According to DFT (LDA), monoclinic NbW₂Mo in P2/m, monoclinic (biaxially strained by +1% in the ordered crystal's own (001) plane) has a near-Fermi-level density of states (DOS, window half-width ≈ 0.4 eV) of 0.459 states/eV per atom.
At the DFT (PBEsol) level, orthorhombic Ag₃Sb in Pmmn, orthorhombic (at a (010) biaxial strain of +2%) shows a near-Fermi-level density of states (DOS, window half-width ≈ 0.4 eV) of 0.252 states/eV per atom.
According to DFT (PBEsol), Ag substituting for Sr in Sr2Sc2CAs2 in P-6m2 (1 in 8) has a near-Fermi-level density of states (DOS, window half-width ≈ 0.4 eV) of 0.370 states/eV per atom.
According to DFT (LDA), Ga substituting for Si (site 1 of 5) in GeSi5C5Sn in P3m1 (1 in 20) has a near-Fermi-level density of states (DOS, window half-width ≈ 0.4 eV) of 0.094 states/eV per atom.
At the DFT (PBEsol) level, O at the C position (next to 6 Zr) in trigonal Zr₃TaAl₂C₂ in P3m1, trigonal (1/8 substitution) shows a near-Fermi-level density of states (DOS, window half-width ≈ 0.4 eV) of 0.364 states/eV per atom.
At the DFT (PBEsol) level, Bi at the Si position in B27 TiSi (25% Bi substitution) shows a near-Fermi-level density of states (DOS, window half-width ≈ 0.4 eV) of 0.526 states/eV per atom.
At the DFT (LDA) level, orthorhombic Ta₄HfNbC₆ in Cmmm, orthorhombic (remark: doubtful) shows a near-Fermi-level density of states (DOS, window half-width ≈ 0.4 eV) of 0.313 states/eV per atom.
According to PBE+D3(BJ), a neutral Te vacancy (site 3 of 3) in trigonal Hf₄S₂Se₃Te₃ in P3m1, trigonal (simulation box of 36 atoms) has a near-Fermi-level density of states (DOS, window half-width ≈ 0.4 eV) of 0.314 states/eV per atom.
At the DFT (r2SCAN) level, CsCl-type RuSi in Pm3̄m, cubic (remark: doubtful) shows a near-Fermi-level density of states (DOS, window half-width ≈ 0.4 eV) of 0.133 states/eV per atom.
According to revTPSS, cubic ZrN has a near-Fermi-level density of states (DOS, window half-width ≈ 0.4 eV) of 0.308 states/eV per atom.
According to DFT (PBE), Ge at the Sn position (3-fold site) in rhombohedral MgAu₂PbSn₂ in R3m, rhombohedral (7.14% Ge substitution) has a near-Fermi-level density of states (DOS, window half-width ≈ 0.4 eV) of 0.377 states/eV per atom.
At the DFT (r2SCAN) level, hexagonal TiCrB₄ in P6/mmm, hexagonal shows a near-Fermi-level density of states (DOS, window half-width ≈ 0.4 eV) of 0.324 states/eV per atom, a spin polarization around the Fermi energy of 60.54 % and a highest spin magnetic moment among all atomic sites of 2.268 μB.
At the DFT (PBE) level, a neutral F vacancy in tetragonal Cu₂NF in P4̄m2, tetragonal (simulation box of 32 atoms) shows a near-Fermi-level density of states (DOS, window half-width ≈ 0.4 eV) of 0.380 states/eV per atom.
At the DFT (PBE) level, K at the Ba position in tetragonal Ba₂NbTiO₆ in P4/mmm, tetragonal (1/6 substitution) (remark: doubtful) shows a near-Fermi-level density of states (DOS, window half-width ≈ 0.4 eV) of 0.176 states/eV per atom.
According to revPBE, LaAlRu in Imma (under +2.25% of biaxial strain in the (001) plane (on the ordered crystal's own axes)) has a near-Fermi-level density of states (DOS, window half-width ≈ 0.4 eV) of 0.697 states/eV per atom.
At the DFT (r2SCAN) level, a neutral Au-on-Th antisite in ThAu2 in P6/mmm (36-atom cell) shows a near-Fermi-level density of states (DOS, window half-width ≈ 0.4 eV) of 0.635 states/eV per atom.
At the DFT (LDA) level, a neutral Si-on-Ge antisite (3-fold site) in trigonal SnSi₄C₃Ge₂ in P3m1, trigonal (simulation box of 30 atoms) shows a near-Fermi-level density of states (DOS, window half-width ≈ 0.4 eV) of 0.136 states/eV per atom.
At the revTPSS level, a neutral Al-on-vanadium antisite in V₂AlC MAX phase (simulation box of 32 atoms) shows a near-Fermi-level density of states (DOS, window half-width ≈ 0.4 eV) of 0.510 states/eV per atom.
According to PW91, V5B2Si in I4/mcm has a near-Fermi-level density of states (DOS, window half-width ≈ 0.4 eV) of 0.462 states/eV per atom.
According to DFT (r2SCAN), Bi substituting for Ta in θ-TaN in P-6m2 (1 in 18) has a near-Fermi-level density of states (DOS, window half-width ≈ 0.4 eV) of 0.078 states/eV per atom.
According to MS2, a neutral Ni-on-Co antisite in orthorhombic CoNiSi₂ in Pmm2, orthorhombic (simulation box of 32 atoms) has a near-Fermi-level density of states (DOS, window half-width ≈ 0.4 eV) of 0.241 states/eV per atom, a spin polarization around the Fermi energy of -21.13 %, a net spin magnetization integrated over the cell of 2.988 μB and a highest spin magnetic moment among all atomic sites of 0.589 μB.
According to DFT (PBEsol), orthorhombic Cu₄Ag₂GaSn in Amm2, orthorhombic has a near-Fermi-level density of states (DOS, window half-width ≈ 0.4 eV) of 0.265 states/eV per atom and a mixing enthalpy with respect to P6̄m2 Cu₆GaSn and P6̄m2 Ag₆GaSn of 46.04 meV atom⁻¹.
At the revPBE level, cubic MnFeCoSi in F4̄3m, cubic shows a near-Fermi-level density of states (DOS, window half-width ≈ 0.4 eV) of 0.799 states/eV per atom, a spin polarization around the Fermi energy of 35.39 % and a highest spin magnetic moment among all atomic sites of 2.410 μB. When it is measured, the ordered moment is 2.22 μB (polycrystal, for Mn, 295 K, XMCD sum rules).
At the DFT (LDA) level, hexagonal MgAl₃B₈ in P6/mmm, hexagonal (remark: doubtful) shows a near-Fermi-level density of states (DOS, window half-width ≈ 0.4 eV) of 0.104 states/eV per atom.
According to DFT (r2SCAN), a neutral Al-on-Cd antisite in rhombohedral MgSc₄CdAl₂ in R3̄m, rhombohedral (simulation box of 32 atoms) has a near-Fermi-level density of states (DOS, window half-width ≈ 0.4 eV) of 0.622 states/eV per atom.
According to DFT (PBEsol), neutral N at an interstitial site in hcp Cu (simulation box of 36 atoms) has a near-Fermi-level density of states (DOS, window half-width ≈ 0.4 eV) of 0.285 states/eV per atom.
According to DFT (PBEsol), Pt4SiGe3 in Pm has a near-Fermi-level density of states (DOS, window half-width ≈ 0.4 eV) of 0.262 states/eV per atom and a mixing enthalpy with respect to Pnma PtSi and Pnma PtGe of 3.481 meV atom⁻¹.
At the DFT (PBE) level, a neutral Mg vacancy (site 6 of 6) in trigonal MgAg in P3m1, trigonal (simulation box of 48 atoms) (remark: doubtful) shows a near-Fermi-level density of states (DOS, window half-width ≈ 0.4 eV) of 0.279 states/eV per atom.
According to DFT (PBE), rhombohedral LiMg₂Mn₃O₈ in R3m, rhombohedral has a near-Fermi-level density of states (DOS, window half-width ≈ 0.4 eV) of 0.228 states/eV per atom, a spin polarization around the Fermi energy of -77.50 % and a highest spin magnetic moment among all atomic sites of 2.446 μB.
At the DFT (PBE) level, Hf at the Ti position in FeB-type TiB (25% Hf substitution) shows a near-Fermi-level density of states (DOS, window half-width ≈ 0.4 eV) of 0.548 states/eV per atom.
According to DFT (PBE), Ba at the La position (next to 2 C) in tetragonal La₆In₂CO in P4/mmm, tetragonal (16.7% Ba substitution) has a near-Fermi-level density of states (DOS, window half-width ≈ 0.4 eV) of 0.703 states/eV per atom.
According to DFT (PBE), As at the Ge position (3-fold site) in trigonal Ge₂SiC in P3m1, trigonal (1/18 substitution) has a near-Fermi-level density of states (DOS, window half-width ≈ 0.4 eV) of 0.147 states/eV per atom.